First-principles data

InAlAsSb (Pmm2), +2.4% biaxial strain in the (001) plane / PW91 / average volume per atom 30 Å³ per atom
Pt2Pd4Ge2Si (Pm) / PBE / average volume per atom 15 Å³ per atom
Ag5AuIn2 (C222, orthorhombic), under uniaxial strain of +1.6% in the [010] direction / PET-OMat-S (machine-learned potential) / average volume per atom 19 Å³ per atom
ZrTi2V2N5 (Immm, orthorhombic) / GFN1-xTB (tight binding) / average volume per atom 9 Å³ per atom
Ti3Hf2C2N3 (I4/mmm), +1.6% biaxial strain in the (001) plane / LDA / average volume per atom 11 Å³ per atom
Al5BN6 (P3m1, trigonal), P = 10 GPa / r2SCAN / average volume per atom 9 Å³ per atom
ordered In0.5Al0.5P0.5As0.5 (Pm, monoclinic) / PBEsol / average volume per atom 24 Å³ per atom
bct Sn (I4/mmm), started as I4/mmm / MACE-MPA-0 (machine-learned potential) / average volume per atom 27 Å³ per atom; vs measured: volume 29.51 Å³/atom (diffraction)